Formula & Symmetry & System & observed & Method & Volume [A^3/atom] \\
\hline
Cr2SnSe5 & C2/m & - & - & r²SCAN+rVV10 & 22.0 \\
Sr3O(O2)3 & P63/mcm, No. 193 & - & - & DFT-r2SCAN & 15.3 \\
Rh2NbGa & I4/mmm & - & - & DFT-PBEsol & 14.5 \\
ZrCu3 & Cmcm, No. 63 & spin polarisation off & - & DFT-r2SCAN & 14.5 \\
VSb2 & I4/mcm, No. 140 & spin polarisation off & VSb2 (I4/mcm): volume = 20.18 Å³/atom (293 K, diffraction) & DFT-r2SCAN & 20.1 \\
Nb3Te & Pm-3n, No. 223 & - & - & DFT-r2SCAN & 18.3 \\
SrSn2 & P-3m1, No. 164 & - & - & r²SCAN+rVV10 & 32.5 \\
AuNbSe4 & P2/m, No. 10 & - & - & r²SCAN+rVV10 & 24.6 \\
Ba2HgSb2 & Ibam, No. 72 & - & - & DFT-r2SCAN & 38.5 \\
Ga3S7 & P21, No. 4 & - & - & r²SCAN+rVV10 & 24.0 \\
CoPd6Te & Fm-3m, No. 225 & - & - & DFT-r2SCAN & 15.4 \\
BaTeO2(SO4) & P21 & - & - & DFT-r2SCAN & 17.6 \\
KClO3 & P-6, No. 174 & - & KClO3 (P21/m): volume = 17.05 Å³/atom (diffraction) & DFT-r2SCAN & 22.1 \\
V6RuTl & Pm-3, No. 200 & - & - & DFT-r2SCAN & 14.2 \\
Bi4B18SeS17 & P1 & - & - & r²SCAN+rVV10 & 16.5 \\
ZrTiMn3Si & P63mc & - & - & DFT-r2SCAN & 14.7 \\
ZnTiSb2O6 & P21/c, No. 14 & - & - & r²SCAN+rVV10 & 11.8 \\
Mg3ZrO5 & Pc, No. 7 & - & - & DFT-r2SCAN & 10.6 \\
CoSbO3 & Pca21, No. 29 & - & - & r²SCAN+U+rVV10 & 12.2 \\
MnCo7Ga3Al3 & R3, No. 146 & - & - & DFT-r2SCAN & 11.6 \\
BiCo2GaO5 & Cmcm, No. 63 & - & - & r²SCAN+U+rVV10 & 11.0 \\
TaVI6 & P42/m, No. 84 & - & - & r²SCAN+U+rVV10 & 37.1 \\
AuCrS2 & P63/mmc, No. 194 & - & AuCrS2 (R3m): volume = 18.78 Å³/atom (diffraction) & DFT-r2SCAN & 19.3 \\
CuBe4O5 & Imma, No. 74 & - & - & r²SCAN+U & 7.5 \\